Hf5Cr (Cmmm) by PET-OMat-S (machine-learned potential) → E_f 0.10 eV/atom
HfWN2 (P-6m2) by BEEF-vdW → DOS within ~0.4 eV of EF 0.426 states/eV per atom
Ru (ruthenium) (R-3m) by TPSS → volume 13.6 Å³ per atom [lab value: Ru (P63/mmc): volume = 13.55 Å³/atom (diffraction)]
ordered Sc0.75Al0.25N (Pm-3m), at 15 gigapascals by GW (G0W0 from HSE06) → calculated electronic band gap 1.63 eV
β-cristobalite-type germanium dioxide (I-42d) by r²SCAN → frequency of the lowest Γ-point optical mode (negative values denote imaginary frequencies) 149.4 cm-1, average lattice thermal conductivity at 300 K 11.26 W/m·K, basal-plane (⊥ c) lattice thermal conductivity at T = 300 K 12.69 W/m·K, mean κ_lat of the monoisotopic crystal at T = 300 K 11.42 W/m·K [lab value: GeO2 (P42/mnm): thermal conductivity = 52.9 W/(m K) (film, 1100 nm, along c, 300 K, time-domain thermoreflectance)]
W3Mn (Cmmm) by vdW-DF-cx → DOS within ~0.2 eV of EF 0.680 states/eV per atom, mean Fermi speed 4.623 10⁵ m/s, spin polarization near the Fermi level 30.28 %, maximum atom-resolved spin moment 1.672 μB
Mn8BC3 (P422) by r²SCAN → theoretical density 8.017 g/cm^3, average nearest-neighbor distance 2.072 Å, lattice constant a 4.806 Å, c-axis length 4.362 Å, mean interatomic distance between boron and its 10 nearest neighbouring atoms 2.125 Å, mean interatomic distance between carbon and its 10 nearest neighbouring atoms 2.100 Å
NaAlSe2 (C2/c), -0.8% (001) biaxial strain by HSE06 → frequency of the lowest Γ-point optical mode (negative values denote imaginary frequencies) 59.46 cm-1
rutile-type ZrO2 (P42/mnm), at 2 GPa by r²SCAN → calculated electronic band gap 4.13 eV [lab value: ZrO2 (phase not stated): band gap = 5.8 eV (gate oxide)]
ordered IrSi1.5Ge0.5 (Pm) by r²SCAN → theoretical density 9.391 g/cm^3, average nearest-neighbor distance 2.407 Å, lattice constant a 5.743 Å, b-axis length 2.843 Å, c-axis length 5.863 Å, conventional unit cell angle β 91.04 degrees
HfNbC2 (R3m) by PET-OMat-S (machine-learned potential) → VRH shear modulus G 123.1 GPa, Young's modulus (Voigt–Reuss–Hill average) 315.4 GPa, C11 430.9 GPa, C12 125.5 GPa, C13 129.0 GPa, C33 548.0 GPa
MgZn3S4 (P3m1) by revM11 → calculated minimum direct band gap 8.469 eV [lab value: Zn0.75Mg0.25S (alloy, P63mc): band gap = 3.95 eV (film, 300 K, optical transmission)]
SrScZn2Ga2 (P-3m1), in the unit cell of SrYZn2Ga2 by HSE06 → DOS within ~0.2 eV of EF 0.343 states/eV per atom
In4AlAs3Sb2 (R3m), +1.5% (0001) biaxial strain by MACE-MPA-0 (machine-learned potential) (remark: without LO-TO splitting) → highest phonon wavenumber at q = 0 (without LO–TO splitting) 267 cm-1
Co2RuAl2 (C2/m) by GGA-PBEsol → lattice constant a 4.693 Å, b-axis length 2.700 Å, c-axis length 9.985 Å, theoretical density 7.257 g/cm^3, average nearest-neighbor distance 2.480 Å, mean interatomic distance between ruthenium and its 12 nearest neighbouring atoms 2.646 Å
Y3GaO6 (Cmc21), at 8 gigapascals by HSE06 → calculated electronic band gap 5.67 eV [lab value: Y3GaO6 (Cmc21) at ambient pressure: band gap = 5.49 eV (powder, UV-visible absorption)]
YRu2AlSi (I4mm) by MS2 → E_f -0.61 eV/atom
Mg6RhIn2 (P-62m) by r²SCAN → volume 20.7 Å³ per atom
Ba2AsI (R-3m) by SG4 → bulk modulus 26 GPa
ordered AlP0.4Sb0.6 (C2) by r²SCAN → mean interatomic distance between antimony and its 4 nearest neighbouring atoms 2.655 Å
CoAs (cobalt arsenide) (Pnma) by GGA-PBEsol → E_f -0.36 eV/atom [lab value: formation enthalpy = -56.9 kJ/mol]
chalcopyrite-type NaPN2 by PET-OMAD-S (machine-learned potential) → bulk modulus 136 GPa
RbK3Zn2Se4 (Cm) by r²SCAN → E_f -1.23 eV/atom
B2 MnPd, -2.4% (001) biaxial strain by r²SCAN (remark: not the ground state) → frequency of the lowest Γ-point optical mode (negative values denote imaginary frequencies) 195.7 cm-1